DFT results

DFT (PBEsol) run on Fr2Cs2CuBr3 (Cmmm) finished: mass density = 4.418 g/cc, mean distance to the closest neighbouring atom = 3.615 angstrom, a-axis length = 10.26 angstrom, unit cell dimension b = 14.56 angstrom, lattice constant c = 5.108 angstrom, average nearest-neighbor distance around Fr (CN = 6) = 3.627 angstrom
SCAN run on ZrTa3C4 (C2/m) finished: electronic density of states near the Fermi level (within about 0.4 eV) = 0.287 states/eV per atom
LAK run on monoclinic HfTi₂Si₃ (C2) (remark: doubtful: it includes the strain energy of another functional's geometry) finished: E_f = -0.7 eV per atom
PBEsol+D3(BJ) run on tetragonal MgZn₃O₄ (I4/mmm), (100) facet, 4.3 Å film finished: theoretical bandgap = 1.4 eV [measured: Mg0.25Zn0.75O (alloy, wurtzite, P63mc): band gap = 3.8 eV (film, 300 K, optical absorption)]
B3LYP run on orthorhombic scandium orthoniobate (ScNbO₄) (Pnc2) finished: theoretical maximum bandgap in the neighbourhood of the Fermi energy = 5.233 eV, theoretical electronic gap between occupied and empty levels = 5.233 eV [measured: ScNbO4 (P2/c): optical gap = 4.8 eV (from a fit with excitons, not a Tauc plot, at room temperature, by diffuse reflectance, on a powder)]
DFT (PBEsol) run on trigonal neptunium trihydride (NpH₃) (P3̄m1), substitutional La on the Np site, 1 in 12 finished: electronic density of states near the Fermi level (within about 0.4 eV) = 1.041 states/eV per atom, spin polarisation in the vicinity of the Fermi level = 7.91 %, cell spin magnetic moment = 3.702 Bohr magnetons, max. atomic spin moment ms = 2.767 Bohr magnetons
hybrid DFT (HSE06) run on monoclinic ScFe₅Ga₇ (Cm), neutral Fe monovacancy (next to 3 Fe and 7 Ga), 26-atom cell, from the pure elements (remark: doubtful: it includes the strain energy of another functional's geometry) finished: formation enthalpy = 1.1 eV
DFT (PBEsol) run on orthorhombic Sc₄IrAl₃ (Pmmm), neutral Ir antisite on the Sc site (next to 4 Al, 4 Ir and 6 Sc), 32-atom cell, from the pure elements finished: formation enthalpy = 0.7 eV
MS-B86bl run on monoclinic Mg₃Sc₂SiO₈ (Cm), substitutional Bi on the Mg site (site 1 of 3), 1 in 6 finished: cell spin magnetic moment = 1 Bohr magnetons, max. atomic spin moment ms = 0.286 Bohr magnetons
hybrid DFT (HSE06) run on SnGe4S4Se (Cm), neutral Ge vacancy (site 1 of 4), 30-atom cell finished: theoretical electronic gap between occupied and empty levels = 0.037 eV
WC run on cubic TaPtAl (F4̄3m), (110) facet, 10.6 Å film (remark: doubtful) finished: workfunction = 4.1 eV
PBEsol+DMFT run on D022 NbAl3 (I4/mmm) finished: maximum PM-phase persistent d-shell moment = 0.075 Bohr magnetons, max. instantaneous d moment = 1.699 Bohr magnetons, quasiparticle mass renormalization = 1.085